First-principles data

We ran r2SCAN+rVV10 on FeZrTe (F-43m) and found that its formation energy is -0.46 eV/atom.
When a (1 1 0) slab of BeCd₂ZnAs₈ (P1, no. 1) is calculated with r2SCAN+rVV10, the surface energy is 0.66 J/m2.
We ran linear response in r2SCAN on CrAlB (Cmcm, no. 63) (spin-orbit: if heavy) and found that its electron-phonon coupling λ is 0.11.
When ScRu₂Sb (Fm-3m, no. 225) is calculated with hybrid DFT (HSE06), the calculated least direct gap is 0.23 eV.
We ran r2SCAN+rVV10 on magnesium gallium selenide (MgGa₂Se₄) (I-4, no. 82) and found that its formation energy is -0.93 eV/atom.
When Nb₃As₂Te₂ (R-3m, no. 166) is calculated with anisotropic Eliashberg theory in r2SCAN, the superconducting temperature by anisotropic Eliashberg theory in r2SCAN is 5.3 K.
We ran Boltzmann equation in r2SCAN+U on vanadyl sulfate (VO(SO₄)) (C2, no. 5) (temperature: 300) (remark: without scattering by spins) and found that its mean lattice thermal conductivity at 300 K by the Boltzmann equation in r2SCAN+U is 6.34 W/(m K).
We ran DFT (PBEsol) on a (1 0 0) slab of Ti₂ReSi (Ama2, no. 40) and found that its work function is 3.73 eV.
We ran G₀W₀@r2SCAN (with r2SCAN's spin-orbit coupling added) on Tl₆Ti₂O₆Se (C2/m, no. 12) and found that its calculated least direct gap by G0W0 with spin-orbit coupling is 2.46 eV and its calculated excess of the least direct gap over the band gap by G0W0 with spin-orbit coupling is 0.45 eV.
We ran DFT (r2SCAN) on ErHgGa (P63mc) (remark: 4f levels left out) and found that its calculated band gap is 0.00 eV.
When a (1 0 1) slab of selenium dioxide (SeO₂) (P4₁2₁2, no. 92) is calculated with r2SCAN+rVV10, the ionization potential is 7.37 eV.
When alpha-beryllium sulfate is calculated with r2SCAN+rVV10, the volume is 11.3 Å³/atom. In the lab, it shows a volume of 11.59 Å³/atom (diffraction).
We ran DFT (r2SCAN) on ZrBe4C3 (R-3m) (spin-orbit: if heavy) and found that its resistivity at 300 K of a square wire 8 nm wide in r2SCAN, with any correction for spin-orbit coupling is 88.3 μΩ cm.
We ran r2SCAN+rVV10 on RaGe₂Te₃Se₂ (Fd-3m, no. 227) and found that its shear modulus is 14 GPa and its Young's modulus is 37 GPa.
When BiSn₄PTe₄ (I4, no. 79) is calculated with DFT (r2SCAN), the density is 6.50 g/cm³ and the cohesive energy is 2.96 eV/atom.
When LaTi(BO₃)₂ (P-1, no. 2) is calculated with r2SCAN+U, the formation energy is -3.18 eV/atom.
We ran AMSET without the carriers' screening of phonons (r2SCAN's bands fitted to HSE06's, with spin-orbit coupling) on CuAu3Ga2Al2Te8 (P2) and found that its share of polar phonons in the pure crystal's scattering of holes at 900 K is 94 %, its ratio of the best axis's peak power factor with holes at 900 K by AMSET to the worst axis's at that doping is 1.5, its peak power factor with holes at 900 K by AMSET along the best axis is 20.7 μW/(cm K²), its conductivity with 10¹⁹ holes per cm³ at 900 K by AMSET is 45 S/cm and its mobility with 10¹⁹ holes per cm³ at 900 K by AMSET is 28 cm²/(V s).
When Zn₆Mn₅Ge₃N₁₄ (P3, no. 143) is calculated with DFT (r2SCAN), the formation energy is -0.27 eV/atom.
We ran HSE06, with r2SCAN's spin-orbit correction on AgMg₂AlTe₄ (I-4, no. 82) (wavelength: 355, thickness: 2000, diameter: 80, bias: 5, gap: HSE06, bands: semilocal) and found that its calculated band gap in the photodiode is 2.31 eV.
We ran DFT (r2SCAN) on Si₂C₅ (Pna2₁, no. 33) and found that its magnetic moment is 0.00 μB/atom.
When Li₅Ti₈O₁₆ (P-42m, no. 111) is calculated with DFT (r2SCAN), the formation energy is -3.00 eV/atom.
We ran DFT (r2SCAN) on Na₂SrN₆ (Immm, no. 71) and found that its bulk modulus is 39 GPa.
When galaxite (manganese aluminate) is calculated with r2SCAN+U, at 300 K with vibrations, the volume at 300 K with vibrations by r2SCAN+U is 9.99 Å³ per atom.
We ran DFT (r2SCAN) on PbSnGeTe₃ (Cm, no. 8) and found that its magnetic moment is 0.00 μB/atom.
We ran hybrid DFT (HSE06) on Zn₂In₃VO₉ (Cm, no. 8) and found that its formation energy is -1.78 eV/atom.
We ran Boltzmann equation in PET-MAD, on a structure that the potential relaxed and DFT didn't on K₂CdZn₂SnTe₆ (C2/c, no. 15) (temperature: 300) and found that its mean lattice thermal conductivity at 300 K by the Boltzmann equation in a learned potential is 0.29 W/(m K), its lattice thermal conductivity in its best direction at 300 K by the Boltzmann equation in a learned potential is 0.35 W/(m K), its lattice thermal conductivity in its worst direction at 300 K by the Boltzmann equation in a learned potential is 0.19 W/(m K), its ratio of the best direction's lattice thermal conductivity to the worst's at 300 K by the Boltzmann equation in a learned potential is 1.87, its mean lattice thermal conductivity with one isotope of each element at 300 K by the Boltzmann equation in a learned potential is 0.29 W/(m K) and its mean width of the phonons, as a share of their frequency, at 300 K by the Boltzmann equation in a learned potential is 5.62 %.
We ran r2SCAN+rVV10 on enargite-type copper thiophosphate and found that its density is 4.29 g/cm³, its energy above competing phases is -70 meV/atom and its cohesive energy is 3.91 eV/atom.
We ran DFT (PBEsol) on BiGaO3 (R3c) and found that its shear modulus is 48 GPa and its Young's modulus is 128 GPa.
We ran DFT (r2SCAN) on Sr₄Be₂Al₆O₃(BO₃)₈ (R32, no. 155) and found that its bulk modulus is 70 GPa.
We ran DD-RSH-CAM on Si₁₇C₁₈ (Cm, no. 8) and found that its calculated band gap is 2.94 eV.
We ran r2SCAN+rVV10 on TlSn₂AsTe₂ (P-3m1, no. 164) and found that its magnetic moment is 0.00 μB/atom.
When Ga₃W₂Mo₂Se₁₁ (C2, no. 5) is calculated with r2SCAN+rVV10, the density is 6.69 g/cm³, the energy above competing phases is 9 meV/atom and the cohesive energy is 4.43 eV/atom.